[PBEsol] SrSn3Se4 in Pm-3m: bulk modulus = 54 GPa
[OFR2] ZrTiCu in #74: density of states within about 0.2 eV of the Fermi level = 1.556 states/eV per atom
[SG4] AgAlCl4 in I-4: electron effective mass = 0.53 m_e
[r²SCAN] Ag3SnF7 in #8, under an applied pressure of 2 GPa (remark: without LO-TO splitting): highest zone-center phonon = 539 cm-1
[WC] ordered Mg0.5Zn0.5O in #65, +0.75% equibiaxial strain in (001): computed band gap = 1.97 eV [lab value: Mg0.5Zn0.5O (alloy, P63mc): band gap 4.5 eV (film)]
[r²SCAN] VRu2 in #71, +0.8% equibiaxial strain in (100): lowest optical phonon at the zone centre (negative if imaginary) = 75.98 cm⁻¹
[r2SCAN+SOC] CsIn2 in #74: density of states within about 0.2 eV of the Fermi level = 0.757 states/eV per atom
[SevenNet-0 (machine-learned potential)] ZnHf4InC2 in #187: volume = 17.3 Å³/atom
[HISS] TaW4 in #166, -1% equibiaxial strain in (11-20): density of states within about 0.2 eV of the Fermi level = 0.279 states/eV per atom, energy relative to the unstrained cell = 5.928 meV/atom, mean in-plane stress, positive in tension = -5.663 GPa
[HSE06] CuPO2 in #122 (remark: doubtful: it relaxed to a cell whose proportions differ from the given one's by over 8%): density of states within about 0.2 eV of the Fermi level = 0.222 states/eV per atom
[PBEsol] CuAgB2S4 in #82, +2.4% equibiaxial strain in (100): energy relative to the unstrained cell = 7.523 meV/atom, mean in-plane stress, positive in tension = 3.375 GPa
[r2SCAN+SOC] La2Ag3Ga in Cm: formation energy = -0.42 eV/atom